Computed values

According to HSE, Zn$_{Te}^{0}$ in trigonal Cd$_{3}$ZnS$_{3}$Te (P3m1, No. 156) (32 atoms per supercell) has a computed widest gap near the Fermi level of 0.458 eV and a computed gap between filled and empty levels of 0.458 eV.
According to SCAN+rVV10, HgAt2 (P42/nmc) has a computed widest gap near the Fermi level of 0.427 eV and a computed gap between filled and empty levels of 0.427 eV.
As measured, Al2O3 (phase not stated) has a band gap of 8.7 eV. At the HISS level, Rh2O3(II)-type Al$_{2}$O$_{3}$ shows a computed widest gap near the Fermi level of 8.896 eV and a computed gap between filled and empty levels of 8.896 eV.
At the HSE level, ScAgSe2 (R3m) shows a computed widest gap near the Fermi level of 1.770 eV and a computed gap between filled and empty levels of 1.770 eV.
At the HSE level, monoclinic Sr$_{2}$SiCN$_{4}$ (C2/m, No. 12) shows a computed widest gap near the Fermi level of 2.519 eV and a computed gap between filled and empty levels of 2.519 eV.
Measurements on undoped SnSe (orthorhombic layered (GeS type), Pnma) find a band gap of 0.8 eV (single crystal, 300 K, optical reflectance). According to HSE, Br$_{Se}$ in rock-salt SnSe (Fm$\bar{3}$m, No. 225) (1 out of 16) has a computed widest gap near the Fermi level of 0.312 eV and a computed gap between filled and empty levels of 0.000 eV.
According to HSE, N$_{O}$ (site 2 of 4) in triclinic Na$_{2}$BSO$_{4}$F$_{3}$ (P$\bar{1}$, No. 2) (12.5% N-doped) has a computed widest gap near the Fermi level of 3.765 eV, a computed gap between filled and empty levels of 3.116 eV, a net spin moment of the cell of 1 μB and a largest spin moment on one atom of 0.527 μB.
At the HSE level, W$_{Si}$ (site 1 of 3) in HP2-SiS$_{2}$ (P2$_{1}$/c, No. 14) (1 out of 12) shows a computed widest gap near the Fermi level of 1.924 eV, a computed gap between filled and empty levels of 1.924 eV and a net spin moment of the cell of 2 μB.
At the HSE level, In substituting for Cd (site 7 of 7) in Cd7Se5Te2 (R3m) (1 in 21) shows a computed widest gap near the Fermi level of 0.201 eV and a computed gap between filled and empty levels of 0.000 eV.
At the DD-r2SCANH level, orthorhombic LiScTi$_{2}$O$_{6}$ (Pmc2$_{1}$, No. 26) shows a computed widest gap near the Fermi level of 5.459 eV and a computed gap between filled and empty levels of 5.459 eV.
At the HSE level, Mg$_{i}^{0}$ in monoclinic MgCd$_{4}$HgTe$_{6}$ (Cm, No. 8) (36 atoms per supercell) shows a computed widest gap near the Fermi level of 0.977 eV and a computed gap between filled and empty levels of 0.977 eV.
At the MGGAC level, a neutral Pb-on-Sn antisite in Pb3SnS4 (P-1) (32-atom cell) shows a computed widest gap near the Fermi level of 0.429 eV and a computed gap between filled and empty levels of 0.429 eV.
At the HSE level, N$_{P}$ (site 3 of 5) in triclinic In$_{6}$Al$_{2}$P$_{5}$As$_{3}$ (P1, No. 1) (1 out of 10) shows a computed widest gap near the Fermi level of 0.965 eV and a computed gap between filled and empty levels of 0.965 eV.
According to HSE12s, monoclinic Ga$_{7}$SeN$_{8}$ (Cm, No. 8) (distant dopant pair) has a computed widest gap near the Fermi level of 1.839 eV and a computed gap between filled and empty levels of 1.839 eV.
According to LC-ωPBE, hexagonal Na$_{2}$TaVSe$_{4}$ (P$\bar{6}$m2, No. 187) has a computed widest gap near the Fermi level of 3.097 eV and a computed gap between filled and empty levels of 3.097 eV.
According to HSE12, rhombohedral ordered K$_{2.5}$Li$_{0.5}$Sb (R$\bar{3}$m, No. 166) has a computed widest gap near the Fermi level of 1.373 eV and a computed gap between filled and empty levels of 1.373 eV.